Calculated properties

When bulk GeP (C2/m) is measured, the band gap is 0.9 eV. Calculations on a free-standing 2D crystal of germanium phosphide (GeP) (C2/m) (1 monolayer) with HSE06@PBE yield a calculated smallest direct gap of 2.475 eV.
With B3LYP, we obtain for the (110) surface of Cd2V2O7 (C2/m) (11.1 Å film) a calculated smallest direct gap of 4.495 eV.
With r²SCAN, we obtain for KO3Br (R3m) a calculated smallest direct gap of 4.201 eV.
Calculations on a free-standing 2D crystal of Sb₄Se₃Te₃ (Cm) (1 monolayer) with PBE+D3(BJ) yield a calculated smallest direct gap of 0.906 eV.
As measured, bulk AlP (F-43m) has a smallest direct gap of 3.6 eV (298 K). With LDA, we obtain for the (110) surface plane of zinc-blende aluminum phosphide (7.7 Å slab) a calculated smallest direct gap of 1.729 eV.
When bulk MgTe (F-43m) is measured, the band gap is 3.5 eV (quoted in the Experimental column of Table 1). Calculations on the (001) surface plane of rock-salt magnesium telluride (14.9 Å slab) with HSEsol yield a calculated smallest direct gap of 1.546 eV.
Experiment gives C (Fd-3m) a smallest direct gap of 7.3 eV (ultraviolet reflectance with Kramers-Kronig analysis). Calculations on diamond (carbon) with HSE yield a calculated smallest direct gap of 7.033 eV.
As measured, WS2 (P63/mmc) has a smallest direct gap of 1.97 eV (roughly, as the A exciton's energy, at an unstated temperature, by spectroscopic ellipsometry, on exfoliated multilayer flakes). Calculations on tungsten disulfide (WS₂) (P6₃/mmc) with GLLB-SC yield a calculated smallest direct gap of 2.182 eV.
Calculations on zirconium disulfide (ZrS₂) (P2₁/c) with AM05 yield a calculated smallest direct gap of 0.838 eV.
With LDA, we obtain for a (112̄0) thin film of Hg₂Zn₃S₅ (film thickness ~8 Å, plane indexed on the ordered lattice) a calculated smallest direct gap of 1.475 eV.
As measured, bulk ZnTiO3 (R-3) has a band gap of 3.06 eV. Calculations on the (0001) surface plane of ilmenite-type zinc metatitanate (4.6 Å slab) with GGA-PBEsol yield a calculated smallest direct gap of 3.130 eV.
With HSE, we obtain for a sheet of MgZnCl4 (P2/m) (1 layer) a calculated smallest direct gap of 6.225 eV.
Calculations on the (110) surface plane of pyrite-type zinc diselenide (Pa3̄) (6.6 Å slab) with PBE0@PBE yield a calculated smallest direct gap of 2.410 eV.
Experimentally, MgSiN2 (Pna21) has a smallest direct gap of 6.35 eV (film, optical transmittance). Calculations on the (010) surface plane of β-NaFeO2-type magnesium silicon nitride (9.7 Å slab) with HSE06@PBE yield a calculated smallest direct gap of 4.368 eV.
Experiment gives BN (hexagonal (layered), P63/mmc) a smallest direct gap of 6.42 eV (film, 300 K, photocurrent excitation spectroscopy). Calculations on a free-standing 2D crystal of boron nitride (BN) (P6̄m2) (3 monolayers) with rev-vdW-DF2 yield a calculated smallest direct gap of 4.561 eV.
Experiment gives MgZnO2 (alloy, P63mc) a band gap of 4.5 eV (film). With GGA-PBEsol, we obtain for MgZnO2 (C2/m) a calculated smallest direct gap of 2.331 eV.
Calculations on BiPO4 (Cmcm) with HSE06@PBE yield a calculated smallest direct gap of 5.531 eV.
Calculations on a (001) thin film of zirconium silicate (ZrSiO₄) (thickness ≈ 8 Å, S substituted for the outermost O) with LDA yield a calculated smallest direct gap of 1.596 eV.
In experiments on AlGaO3 (alloy, R-3c), the band gap is 6.45 eV (film, XPS energy-loss onset). With HSE06@PBE, we obtain for the (100) surface of monoclinic AlGaO3 (C2/m) (15.7 Å film) a calculated smallest direct gap of 4.234 eV.
With r2SCAN+rVV10, we obtain for the (100) surface plane of ytterbium dihydride (YbH₂) (Pnma) (11.3 Å slab) (remark: 4f levels left out) a calculated smallest direct gap of 3.916 eV.
Calculations on the (110) surface plane of sodium carbide (NaC) (I4₁/acd) (4.8 Å slab) with HSE06@PBE yield a calculated smallest direct gap of 4.799 eV.
Experiment gives InTe (P63/mmc) a band gap of 1.8 eV (film, 2 layers, scanning tunnelling spectroscopy). With HSE06@PBE, we obtain for a sheet of InTe (R3m) (3 layers) a calculated smallest direct gap of 1.231 eV.
Calculations on the (110) surface plane of Rb₂KScH₆ (Fm3̄m) (9.7 Å slab) with GGA-PBE yield a calculated smallest direct gap of 2.741 eV.
Calculations on the (112̄0) surface plane of GeSi₃ (R3m) (H-capped slab of thickness 7.8 Å) with HSE06@PBE yield a calculated smallest direct gap of 1.826 eV.